{"formula": "trigonal TlCrSnBr6", "sg": "P312, no. 149", "xc": "HSE06", "largest sphere-integrated Cr moment magnitude [μ_B]": 2.92}
{"formula": "MnPd2Au3", "sg": "Fddd", "xc": "r2SCAN", "Bader volume averaged over Mn sites [Å³]": 11.2, "Bader volume averaged over Pd sites [Å³]": 16.3, "Bader volume averaged over Au sites [Å³]": 17.9}
{"formula": "orthorhombic NpBr2Cl3", "sg": "Imm2, no. 44", "xc": "r2SCAN+rVV10 shifted to the HSE06 gap", "n(0)": 1.92, "ion-clamped dielectric constant": 3.68, "refractive index n (λ = 589 nm)": 2.20, "long-wavelength Δn": 0.268, "589 nm birefringence": 0.532, "direct absorption onset at α = 1 μm⁻¹ [eV]": 2.13}
{"formula": "rhombohedral CuCrF6", "sg": "R-3, no. 148", "xc": "HSE06", "largest sphere-integrated Cr moment magnitude [μ_B]": 2.31, "largest sphere-integrated Cu moment magnitude [μ_B]": 1.26}
{"formula": "C20H14O2S2", "sg": "C2/c", "xc": "r2SCAN+rVV10 shifted to the HSE06 gap", "n(0)": 1.97, "ion-clamped dielectric constant": 3.90, "refractive index n (λ = 589 nm)": 2.13, "long-wavelength Δn": 0.538, "589 nm birefringence": 0.764, "Abbe number": 5.7}
{"formula": "rhombohedral Na4PaNp3N8", "sg": "R-3m, no. 166", "xc": "r2SCAN", "number of electrons in occupied 6d states per Pa atom": 1.9, "centroid of the occupied Pa 6d PDOS (EF = 0) [eV]": -3.79, "number of electrons in occupied 5f states per Pa atom": 1.5, "centroid of the occupied Pa 5f PDOS (EF = 0) [eV]": -2.53, "number of electrons in occupied 6d states per Np atom": 1.8, "centroid of the occupied Np 6d PDOS (EF = 0) [eV]": -3.70}
{"formula": "tetragonal PtCu2Au", "sg": "P4/mmm, no. 123", "xc": "r2SCAN", "mean atomic volume [Å³/atom]": 14}
{"formula": "hexagonal YPdSn", "sg": "P-62m, no. 189", "xc": "r2SCAN", "hyperbolic spectral bandwidth Δ(ħω) [eV]": 0.00, "average interband contribution to Im(ε) in the 800–2500 nm range": 24}
{"formula": "monoclinic CsKCl6", "sg": "P2/m, no. 10", "xc": "HSE06", "theoretical band gap Eg [eV]": 3.6}
{"formula": "C8H10FNO4", "sg": "C2", "xc": "r2SCAN+rVV10", "electron effective mass mn* (density of states) [m_0]": 5.5, "effective DOS Nc (T = 300 K) [cm^-3]": 3.2e+20, "CB1–CB2 separation [eV]": 0.16, "hole effective mass mp* [m_0]": 3.3, "density-of-states mass md* for holes [m_0]": 7.2, "effective density of states in the valence band at room temperature [cm^-3]": 4.9e+20}
{"formula": "monoclinic Li4Cr3Ti3Sn2O16", "sg": "Cm, no. 8", "xc": "r2SCAN+U", "magnitude of the Cr spin magnetic moment with spin-orbit coupling [μ_B]": 2.40, "total ms (with SOC) [μB per formula unit]": 2.00}
{"formula": "monoclinic C3H5NO", "sg": "P2_1/c, no. 14", "xc": "r2SCAN+rVV10", "mean atomic volume [Å³/atom]": 9, "experimental value": "volume 9.94 Å³/atom (113 K, diffraction)"}
{"formula": "orthorhombic FeCo4Pt5", "sg": "Pmmm, no. 47", "xc": "r2SCAN", "mean atoms-in-molecules (AIM) charge on Fe [e]": 0.83, "mean atoms-in-molecules (AIM) charge on Co [e]": 0.57, "mean atoms-in-molecules (AIM) charge on Pt [e]": -0.62}
{"formula": "tetragonal Ta4NiRh", "sg": "I422, no. 97", "xc": "r2SCAN", "density of states at the Fermi level with spin-orbit coupling [per eV per atom]": 0.74, "cohesive energy with SOC [eV per atom]": 6.95}
{"formula": "orthorhombic Sc6Fe2Au", "sg": "Immm, no. 71", "xc": "r2SCAN", "elastic modulus c11 [GPa]": 123, "elastic modulus c12 [GPa]": 51.9, "elastic modulus c13 [GPa]": 53.0, "elastic modulus c22 [GPa]": 106, "elastic modulus c23 [GPa]": 62.6, "elastic modulus c33 [GPa]": 109}
{"formula": "cubic Cu3Fe4CmO12", "sg": "Im-3, no. 204", "xc": "r2SCAN+U", "magnitude of the Fe spin magnetic moment with spin-orbit coupling [μ_B]": 3.90, "Cm spin moment magnitude (with SOC) [μ_B]": 6.39}
{"formula": "orthorhombic La3BiAs", "sg": "Pnma, no. 62", "xc": "r2SCAN+rVV10", "number of electrons in occupied 6p states per Bi atom": 3.7, "centroid of the occupied Bi 6p PDOS (EF = 0) [eV]": -2.50, "number of electrons in occupied 4s states per As atom": 1.4, "centroid of the occupied As 4s PDOS (EF = 0) [eV]": -10.62, "number of electrons in occupied 4p states per As atom": 3.5, "centroid of the occupied As 4p PDOS (EF = 0) [eV]": -2.85}
{"formula": "MgPd3Al2", "sg": "P4/mmm", "xc": "r2SCAN", "optical dielectric constant (real part, 633 nm)": -9.7, "optical dielectric constant (imaginary part, 633 nm)": 4.1}
{"formula": "La2GaSi", "sg": "P21/m", "xc": "r2SCAN", "net magnetization [μB per atom]": 0.0}
{"formula": "rhombohedral NaCrSeS", "sg": "R3m, no. 160", "xc": "r2SCAN", "electron effective mass mn* (density of states) [m_0]": 1.7, "effective DOS Nc (T = 300 K) [cm^-3]": 5.6e+19, "spacing of the two lowest conduction bands in the spin channel of the CBM [eV]": 0.75, "separation between the spin-up and spin-down conduction band minima [eV]": 0.54, "hole effective mass mp* [m_0]": 3.3, "density-of-states mass md* for holes [m_0]": 4.4}
{"formula": "orthorhombic Sn3SbAs2", "sg": "Fmm2, no. 42", "xc": "r2SCAN+rVV10", "Sb-site Vzz [×10²¹ V/m²]": -9.82, "ηQ(Sb)": 0.08, "absolute value of the nuclear quadrupole coupling constant of antimony [MHz]": 129, "highest nuclear quadrupole resonance frequency of antimony [MHz]": 38.6, "As-site Vzz [×10²¹ V/m²]": -4.84, "ηQ(As)": 0.41}
{"formula": "monoclinic Cd5GeCl12", "sg": "C2/m, no. 12", "xc": "r2SCAN+rVV10 shifted to the HSE06 gap", "n(0)": 1.92, "ion-clamped dielectric constant": 3.68, "refractive index n (λ = 589 nm)": 1.97, "long-wavelength Δn": 0.055, "589 nm birefringence": 0.059, "Abbe number": 28}
{"formula": "tetragonal Co2CrGe", "sg": "P4/mmm, no. 123", "xc": "r2SCAN", "Bader volume averaged over Co sites [Å³]": 11.6, "Bader volume averaged over Cr sites [Å³]": 9.9, "Bader volume averaged over Ge sites [Å³]": 13.1}
{"formula": "tetragonal Cs4FeSbCl12", "sg": "P4/mmm, no. 123", "xc": "r2SCAN+U+rVV10", "ab-plane effective electron mass [m_0]": 1.3, "electron effective mass along the c axis [m_0]": 3.1}